* monoclinic Zn6Mg2S6SeTe [Cm]: PBE calculated band gap 0.74 eV
* Zr10Sn7 [P-31m], As substituting for Sn (6-fold site), 1 in 14: PBEsol lattice constant a 8.544 Å, lattice constant c 5.850 Å, mean distance from the doped site to its 6 nearest neighbours 2.659 Å, change in volume per atom -1.237 %
* cubic SnAuNa2 [F-43m]: PBEsol density of states within about 0.4 eV of the Fermi level 0.335 states/eV per atom
* violarite (Ni2FeS4): PBEsol lattice constant a 9.245 Å, density 5.068 g/cm³, mean distance to the nearest neighbour 2.135 Å, mean distance from Fe to its 4 nearest neighbours 2.084 Å; vs lab value: a = 9.465 Å (powder, X-ray diffractometer), density 4.75 g/cm³ (violarite, calculated from X-ray cell)
* trigonal Al2ScIn3N6 [P31m], Hg atom occupying an In lattice site (HgIn), site fraction 1/9: PBE substitution energy 3.32 eV
* InGaZnO4 [R3m], neutral O vacancy (next to 3 In and 1 Zn), 28-atom cell, from the pure elements: LDA (remark: doubtful: it includes the strain energy of another functional's geometry) defect formation energy 4.63 eV
* trigonal PtIrO4 [P-3m1], Cl atom occupying an O lattice site (ClO) (next to 3 Pt), biaxial ε∥ = -1.6% on (0001), 25% Cl: PBE+D3(BJ) density of states within about 0.4 eV of the Fermi level 0.931 states/eV per atom
* NbVO5 [Cm], (010) surface, 5.5 Å film: r2SCAN+D3(BJ)-ATM surface energy 0.69 J/m2
* tetragonal Y2Si3N4O3(100) slab [P-421m], 11.4 Å thick layer: PBEsol calculated band gap 1.62 eV
* orthorhombic CrI2 (chromium(II) iodide) [Cmc21], free-standing 2D crystal, 2L: PBE+U net moment 1.33 μB/atom
* tetragonal HfGeSi4N8 [I-4], neutral H interstitial defect (H(i)), pure-element reservoirs, 28-atom supercell: PBEsol defect formation energy 1.12 eV
* C49-titanium disilicide(100) slab, 3.5 Å thick layer: LDA surface energy 2.48 J/m2
* rhombohedral NbTiCN(11-20) slab [R3m], 7.6 Å thick layer: PBEsol work function 3.57 eV
* tetragonal ordered PbTe0.5S0.5 [P4/mmm]: PBEsol density 7.996 g/cm³, mean distance to the nearest neighbour 3.098 Å, mean distance from Te to its 6 nearest neighbours 3.100 Å, mean distance from S to its 6 nearest neighbours 3.100 Å
* Pt4InSb [C2/m]: RPBE density of states within about 0.2 eV of the Fermi level 0.393 states/eV per atom
* YAuPb [F-43m], (110) surface, 14.3 Å film: r²SCAN work function 3.81 eV